{"compound": "MgS (magnesium sulfide)", "space_group": "P63mc, #186", "system": "(0001) in-plane biaxial strain of +2.4%", "method": "DFT-LDA", "a-axis length [Å]": 4.068, "lattice constant c [Å]": 12.54, "mass per unit volume [g/cm3]": 2.084, "average nearest-neighbor distance [Å]": 2.435, "shortest bond length from Mg to its first coordination sphere [Å]": 2.428, "maximum first-shell Mg–neighbour separation r_max [Å]": 2.455, "experiment": "unstrained MgS (Fm-3m): density = 2.66 g/cm³ (calculated from X-ray cell)"}
{"compound": "Ti4NbN5", "space_group": "Immm, #71", "method": "GGA-PBEsol", "a-axis length [Å]": 2.993, "unit cell dimension b [Å]": 4.248, "lattice constant c [Å]": 15.04, "mass per unit volume [g/cm3]": 6.155, "average nearest-neighbor distance [Å]": 2.104}
{"compound": "MgHg2Te3", "space_group": "I-4m2, #119", "system": "[110] axis strained uniaxially by -1.6%", "method": "GGA-PBEsol", "a-axis length [Å]": 4.588, "lattice constant c [Å]": 19.44, "mass per unit volume [g/cm3]": 6.562, "average nearest-neighbor distance [Å]": 2.801, "shortest bond length from Mg to its first coordination sphere [Å]": 2.786, "maximum first-shell Mg–neighbour separation r_max [Å]": 2.786}
{"compound": "Ga3AlN4", "space_group": "Pm, #6", "system": "pressure: 16 GPa", "method": "GGA-PBEsol", "a-axis length [Å]": 5.024, "unit cell dimension b [Å]": 3.093, "lattice constant c [Å]": 5.352, "mass per unit volume [g/cm3]": 5.834, "average nearest-neighbor distance [Å]": 1.875, "shortest bond length from Al to its first coordination sphere [Å]": 1.851}
{"compound": "Al5P4As", "space_group": "I-4, #82", "system": "(001) in-plane biaxial strain of -1%", "method": "GGA-PBEsol", "a-axis length [Å]": 8.627, "lattice constant c [Å]": 5.568, "mass per unit volume [g/cm3]": 2.675, "average nearest-neighbor distance [Å]": 2.369, "shortest bond length from P to its first coordination sphere [Å]": 2.361, "maximum first-shell P–neighbour separation r_max [Å]": 2.367}
{"compound": "Rb2PbCdBr6", "space_group": "P4/mmm, #123", "system": "pressure: 1.5 GPa", "method": "GGA-PBE", "a-axis length [Å]": 5.711, "lattice constant c [Å]": 11.19, "mass per unit volume [g/cm3]": 4.415, "average nearest-neighbor distance [Å]": 2.989, "mean Cd-site bond distance (CN = 2) [Å]": 2.646}
{"compound": "TaWS2Se2", "space_group": "P3m1, #156", "system": "(0001) in-plane biaxial strain of +3%", "method": "PBE+D3(BJ)", "a-axis length [Å]": 3.387, "lattice constant c [Å]": 12.24, "mass per unit volume [g/cm3]": 8.012, "average nearest-neighbor distance [Å]": 2.502, "shortest bond length from S to its first coordination sphere [Å]": 2.449, "maximum first-shell S–neighbour separation r_max [Å]": 2.473}
{"compound": "cubic PbZrO3", "space_group": "Pm-3m", "system": "at 2 GPa", "method": "GGA-PBEsol", "a-axis length [Å]": 4.127, "mass per unit volume [g/cm3]": 8.182, "average nearest-neighbor distance [Å]": 2.235, "shortest bond length from Zr to its first coordination sphere [Å]": 2.064, "maximum first-shell Zr–neighbour separation r_max [Å]": 2.064, "ΔV/V [%]": -1.138, "experiment": "PbZrO3 (cubic perovskite, Pm-3m) at ambient pressure: density = 7.9826 g/cm³ (520 K, X-ray density from lattice constant); PbZrO3 (cubic, Pm-3m) at ambient pressure: a = 4.15 Å (573 K)"}
{"compound": "BaCu2SnSe4 (CBTSe)", "space_group": "Ama2, #40", "system": "(001) in-plane biaxial strain of -2%", "method": "GGA-PBE", "a-axis length [Å]": 11.00, "unit cell dimension b [Å]": 11.22, "lattice constant c [Å]": 6.942, "mass per unit volume [g/cm3]": 5.416, "average nearest-neighbor distance [Å]": 2.585, "shortest bond length from Sn to its first coordination sphere [Å]": 2.592, "experiment": "BaCu2SnSe4 (Ama2): a = 11.121, b = 11.237, c = 6.753 Å (298 K, diffraction, on the paper's own axes); unstrained BaCu2SnSe4 (orthorhombic, Ama2): density = 5.555 g/cm³ (X-ray density)"}
{"compound": "MgReSbBi", "space_group": "I4/mmm, #139", "system": "pressure: 1 GPa", "method": "GGA-PBEsol", "a-axis length [Å]": 4.281, "lattice constant c [Å]": 19.12, "mass per unit volume [g/cm3]": 10.26, "average nearest-neighbor distance [Å]": 2.902, "shortest bond length from Re to its first coordination sphere [Å]": 2.812, "maximum first-shell Re–neighbour separation r_max [Å]": 3.027}
{"compound": "wurtzite cadmium selenide", "method": "r²SCAN", "a-axis length [Å]": 4.343, "lattice constant c [Å]": 7.084, "mass per unit volume [g/cm3]": 5.493, "average nearest-neighbor distance [Å]": 2.657, "experiment": "a = 4.299, c = 7.015 Å (300 K), density = 5.6738 g/cm³ (cadmoselite, X-ray density)"}
{"compound": "NiClI", "space_group": "R3m, #160", "system": "pressure: 1 GPa", "method": "PBE+D3(BJ)", "a-axis length [Å]": 3.680, "lattice constant c [Å]": 17.62, "mass per unit volume [g/cm3]": 5.327, "average nearest-neighbor distance [Å]": 2.522, "shortest bond length from I to its first coordination sphere [Å]": 2.643, "maximum first-shell I–neighbour separation r_max [Å]": 2.643}
{"compound": "HfTiGe2", "space_group": "Pmma, #51", "system": "(001) in-plane biaxial strain of +3%", "method": "GGA-PBEsol", "a-axis length [Å]": 7.806, "unit cell dimension b [Å]": 3.908, "lattice constant c [Å]": 4.514, "mass per unit volume [g/cm3]": 8.964, "average nearest-neighbor distance [Å]": 2.761, "shortest bond length from Hf to its first coordination sphere [Å]": 2.761}
{"compound": "W2Mo2S3Te5", "space_group": "Pm, #6", "method": "rev-vdW-DF2", "a-axis length [Å]": 5.861, "unit cell dimension b [Å]": 3.388, "lattice constant c [Å]": 13.58, "mass per unit volume [g/cm3]": 7.967, "average nearest-neighbor distance [Å]": 2.602, "interaxial angle β in the conventional cell [degrees]": 90.05}
{"compound": "HfTi2NiSi4", "space_group": "Pm", "system": "-3% biaxial strain in the (010) plane", "method": "GGA-PBEsol", "a-axis length [Å]": 4.899, "unit cell dimension b [Å]": 3.797, "lattice constant c [Å]": 6.052, "mass per unit volume [g/cm3]": 6.625, "average nearest-neighbor distance [Å]": 2.429, "shortest bond length from Ti to its first coordination sphere [Å]": 2.487}
{"compound": "Nd4NiAs", "space_group": "P4/mcc", "method": "GGA-PBE", "a-axis length [Å]": 7.052, "lattice constant c [Å]": 6.628}
{"compound": "spinel Y2CdS4", "space_group": "Fd-3m", "system": "at 0.5 GPa", "method": "r²SCAN", "a-axis length [Å]": 11.22, "mass per unit volume [g/cm3]": 3.933, "average nearest-neighbor distance [Å]": 2.610, "shortest bond length from Y to its first coordination sphere [Å]": 2.732, "maximum first-shell Y–neighbour separation r_max [Å]": 2.732, "ΔV/V [%]": -0.708, "experiment": "Y2CdS4 (spinel, Fd-3m) at ambient pressure: a = 11.172 Å, density = 3.94 g/cm³ (calculated from X-ray cell)"}
{"compound": "Cr5Fe6AlO16", "space_group": "Cm, #8", "method": "PBE+U", "a-axis length [Å]": 10.36, "unit cell dimension b [Å]": 6.051, "lattice constant c [Å]": 10.44, "interaxial angle β in the conventional cell [degrees]": 109.3}
{"compound": "Li3CoAl9Si5", "space_group": "P-62m, #189", "method": "GGA-PBE", "a-axis length [Å]": 6.567, "lattice constant c [Å]": 7.771}
{"compound": "CuGe2", "space_group": "I4/mcm, #140", "system": "Fmmm input geometry", "method": "GGA-PBEsol", "a-axis length [Å]": 6.122, "lattice constant c [Å]": 5.029, "mass per unit volume [g/cm3]": 7.358, "average nearest-neighbor distance [Å]": 2.594, "minimum Cu–neighbor distance d_min [Å]": 2.515}
{"compound": "NaAgClBr", "space_group": "R3m, #160", "system": "(0001) in-plane biaxial strain of +0.75%", "method": "GGA-PBEsol", "a-axis length [Å]": 4.087, "lattice constant c [Å]": 18.93, "mass per unit volume [g/cm3]": 4.478, "average nearest-neighbor distance [Å]": 2.796, "shortest bond length from Na to its first coordination sphere [Å]": 2.795, "maximum first-shell Na–neighbour separation r_max [Å]": 2.972}
{"compound": "CaTaFe4", "space_group": "F-43m, #216", "method": "GGA-PBEsol", "a-axis length [Å]": 6.886, "mass per unit volume [g/cm3]": 9.039, "average nearest-neighbor distance [Å]": 2.566, "shortest bond length from Fe to its first coordination sphere [Å]": 2.422, "maximum first-shell Fe–neighbour separation r_max [Å]": 2.448}
{"compound": "HfSnO4", "space_group": "Cmmm, #65", "system": "[010] axis strained uniaxially by -0.5%", "method": "GGA-PBE", "a-axis length [Å]": 6.844, "unit cell dimension b [Å]": 6.863, "lattice constant c [Å]": 3.228, "mass per unit volume [g/cm3]": 7.912, "average nearest-neighbor distance [Å]": 2.091, "shortest bond length from O to its first coordination sphere [Å]": 2.088}
{"compound": "Pt5PdGe2Si", "space_group": "Amm2, #38", "method": "r²SCAN", "a-axis length [Å]": 3.624, "unit cell dimension b [Å]": 11.43, "lattice constant c [Å]": 6.559, "mass per unit volume [g/cm3]": 15.35, "average nearest-neighbor distance [Å]": 2.487, "shortest bond length from Si to its first coordination sphere [Å]": 2.500}
{"compound": "CsAg2In2As3", "space_group": "P-4m2, #115", "system": "(001) in-plane biaxial strain of -0.75%", "method": "GGA-PBEsol", "a-axis length [Å]": 4.381, "lattice constant c [Å]": 10.80, "mass per unit volume [g/cm3]": 6.432, "average nearest-neighbor distance [Å]": 2.784, "shortest bond length from In to its first coordination sphere [Å]": 2.729, "maximum first-shell In–neighbour separation r_max [Å]": 3.109}
{"compound": "Cr2MnAs3", "space_group": "P-3m1, #164", "method": "GGA-PBEsol", "a-axis length [Å]": 3.591, "lattice constant c [Å]": 16.36, "mass per unit volume [g/cm3]": 6.974, "average nearest-neighbor distance [Å]": 2.477}
{"compound": "Zn2HfSnO6", "space_group": "R3, #146", "system": "(0001) in-plane biaxial strain of -2%", "method": "GGA-PBEsol", "a-axis length [Å]": 5.173, "lattice constant c [Å]": 14.48, "mass per unit volume [g/cm3]": 7.780, "average nearest-neighbor distance [Å]": 1.985, "shortest bond length from Sn to its first coordination sphere [Å]": 2.034, "maximum first-shell Sn–neighbour separation r_max [Å]": 2.086}
{"compound": "Al3As2Sb", "space_group": "P3m1, #156", "system": "(11-20) in-plane biaxial strain of -4.5%", "method": "GGA-PBE", "a-axis length [Å]": 4.067, "lattice constant c [Å]": 9.772, "mass per unit volume [g/cm3]": 4.032, "average nearest-neighbor distance [Å]": 2.450, "shortest bond length from Al to its first coordination sphere [Å]": 2.419, "maximum first-shell Al–neighbour separation r_max [Å]": 2.606}
{"compound": "Fe2CoPd3Ni2", "space_group": "Pmmm, #47", "system": "(100) in-plane biaxial strain of -1.5%", "method": "DFT-LDA", "a-axis length [Å]": 3.639, "unit cell dimension b [Å]": 3.651, "lattice constant c [Å]": 7.124, "mass per unit volume [g/cm3]": 10.65, "average nearest-neighbor distance [Å]": 2.507, "shortest bond length from Pd to its first coordination sphere [Å]": 2.499}
{"compound": "SnSiO4", "space_group": "P63mc", "method": "r²SCAN", "a-axis length [Å]": 5.737, "lattice constant c [Å]": 9.349, "mass per unit volume [g/cm3]": 2.627, "average nearest-neighbor distance [Å]": 1.657}
{"compound": "Ta4OsFe2Ir", "space_group": "R-3m", "system": "-3.6% uniaxial strain along [0001]", "method": "GGA-PBEsol", "a-axis length [Å]": 4.461, "lattice constant c [Å]": 20.79, "mass per unit volume [g/cm3]": 16.93, "average nearest-neighbor distance [Å]": 2.588, "shortest bond length from Os to its first coordination sphere [Å]": 2.601, "maximum first-shell Os–neighbour separation r_max [Å]": 2.707}
{"compound": "Zr2O3S", "space_group": "Pmm2", "system": "-1% biaxial strain in the (001) plane", "method": "GGA-PBE", "a-axis length [Å]": 3.917, "unit cell dimension b [Å]": 7.173, "lattice constant c [Å]": 7.191, "mass per unit volume [g/cm3]": 4.315, "average nearest-neighbor distance [Å]": 2.095, "shortest bond length from S to its first coordination sphere [Å]": 2.573}